NbZrTi$_2$Si$_4$ [Pm, No. 6] / PBEsol / density 5.287 g/cm^3 / mean NN distance 2.505 Å / a-axis lattice constant 5.072 Å / b-axis lattice constant 3.676 Å / c 6.606 Å / ∠(a, c) of the conventional cell 90.67 °
Sn$_2$ZrTiO$_6$ [P4mm, No. 99] / SevenNet-0 (machine-learned potential) (remark: without LO-TO splitting) / top zone-centre optical mode 785 cm-1
ZrCr$_3$N$_4$ [Cmmm, No. 65] / PBE (remark: doubtful) / DOS within ~0.2 eV of E$_F$ 0.383 states/eV per atom / spin polarization near the Fermi level 29.17 %
CuPt-type In$_{0.5}$Al$_{0.5}$P / GW (G0W0 from PBEsol) / computed energy band gap 2.0 eV; vs experiment: In0.5Al0.5P (alloy, F-43m): smallest direct gap = 2.69 eV (film, 5 K)
AgCdN [P63/mmc] / PBEsol / volume per atom 15 Å3/atom
ordered ZrSe$_{0.5}$Te$_{1.5}$ [P3m1, No. 156] / LDA (remark: doubtful: it includes the strain energy of another functional's geometry) / enthalpy of formation -0.9 eV atom⁻¹
fluorite-type NiSi$_2$, [001] axis strained uniaxially by -1% / revPBE / volume per atom 14 Å3/atom; vs experiment: unstrained NiSi2 (Fm-3m): volume = 13.17 Å³/atom (diffraction)
ZrSnS$_4$, two-dimensional crystal, under an in-plane biaxial strain of -1% / PBE / mean NN distance 2.566 Å / thickness d from the bottommost to the topmost atom 2.966 Å / minimum first-shell coordination distance d$_{min}$ of S 2.561 Å / maximum first-shell bond length around sulfur 2.644 Å
BiSbAs$_2$O$_{10}$ [P$\bar{1}$, No. 2], -2% (100) biaxial strain / WC / conduction-band effective mass 0.67 m_0
Li$_2$Zn$_2$InSb [R3m, No. 160] / vdW-DF / volume per atom 22 Å3/atom
NbSi$_3$C$_4$ [P3m1, No. 156] / PBEsol / min. optical phonon freq. at Γ (imag. as negative) 68.99 cm-1
YVS$_6$, two-dimensional crystal, under an in-plane biaxial strain of +4.8% / LDA (remark: doubtful) / work function Φ 6.2 eV
Zn$_3$STe$_2$ [P3m1, No. 156] / PBEsol / min. optical phonon freq. at Γ (imag. as negative) 33.92 cm-1
Hf2ZrSnTe8 [P2/m] / vdW-DF-C09 / computed energy band gap 0.0 eV
Mn$_2$SO$_6$ [P4$_2$/mnm, No. 136] / r2SCAN / magnetic moment 0.0 μ_B/atom
ordered Ge$_{0.5}$Si$_{0.5}$O$_2$ [C2/m, No. 12], at 6 GPa / PBE / m$_h$* (harmonic average over directions) 1.259 m_0
BaAl2SnO6 [R32] / PBEsol / density 6.090 g/cm^3 / mean NN distance 2.001 Å / a-axis lattice constant 5.353 Å / c 13.38 Å / average of the 3 shortest interatomic distances from the Sn site 2.060 Å
Ge-III / PBEsol / volume per atom 21 Å3/atom; vs experiment: volume = 20.45 Å³/atom (diffraction)
ordered Hg$_{0.5}$Zn$_{0.5}$S [P3m1, No. 156] / Stillinger-Weber (force field) / min. optical phonon freq. at Γ (imag. as negative) 22.84 cm-1
3R-MoS2 [R3m] / GW (G0W0 from PBE) / computed energy band gap 1.1 eV
YGe$_2$SbTe$_5$ [P3m1, No. 156], ordered, space group P3m1, 10% unlike pairs / PBE (remark: doubtful: it includes the strain energy of another functional's geometry) / total energy minus that of the P3m1 configuration in which 20% of pairs are unlike 63.33 meV/atom
ZnO [P42/mnm], +3% biaxial strain in the (001) plane, other dimensions held / PET-MAD-S 1.6 (machine-learned potential) / E$_{strained}$ − E$_{unstrained}$ 17.56 meV/atom / average in-plane normal stress (+ tensile, − compressive) 7.237 GPa
ScTaPd$_2$Ge$_2$ [R3m, No. 160] / PET-OMat-S (machine-learned potential) / second-order elastic constant C$_{44}$ 36.21 GPa
ScHf$_2$TaO$_8$ [I$\bar{4}$, No. 82] / PBEsol / computed minimum direct energy gap 3.957 eV